We ran r²SCAN on rhombohedral B2 H8 Sr1 (R3̄) and found that its net magnetic moment μ is 0.00 μB/atom.
When monoclinic C2 Li1 Lu1 N4 (C2/m) is calculated with HSE, the calculated E_gap is 4.39 eV.
In the lab, BeGeN2 (Pmc21) shows a band gap of 4.9 eV (powder, diffuse reflectance). We ran DD-r2SCANH with spin-orbit coupling on BeGeN2 (Pmc21) and found that its calculated E_gap is 5.50 eV.
We ran r²SCAN on triclinic yttrium zirconium oxide (Y₂Zr₃O₉) (P1) and found that its high-frequency dielectric constant is 4.49, its frequency of the softest optical mode at the Brillouin-zone center is 102 cm-1, its wavenumber of the highest vibrational mode at the Brillouin zone center with TO–LO splitting is 703 cm-1 and its mean infrared-active phonon frequency is 254 cm-1.
We ran DD-r2SCANH with spin-orbit coupling on hexagonal B2 La1 N3 (P6̄2m) and found that its smallest vertical gap relative to the band gap Eg, both from DD-r2SCANH is 0.08 eV.
When Na3Ra5Pt (I4mm) is calculated with r²SCAN, the enthalpy of formation is -0.21 eV/atom.
When orthorhombic lithium bismuth oxide (LiBiO₃) (Pnma) is calculated with r²SCAN, the enthalpy of formation is -1.30 eV/atom.
We ran PBEsol, Reuss's bound at 300 K on B2 MgRh and found that its Reuss lower bound on the bulk modulus at T = 300 K from GGA-PBEsol is 120.9 GPa.
We ran r2SCAN+rVV10 on K4Cu3Sn20 (R3) and found that its volume is 31.2 Å³ per atom.
We ran r2SCAN+rVV10, from the Fermi surface on tetragonal palladium selenide (Pd₃Se) (I4̄2m) and found that its average plasma frequency is 2.02 eV.
We ran HSE on NaRhTe2 (R-3m) and found that its calculated lowest direct bandgap is 1.34 eV.
When orthorhombic Ag1 P14 Sb1 (Pnma) is calculated with r²SCAN, the enthalpy of formation is -0.04 eV/atom.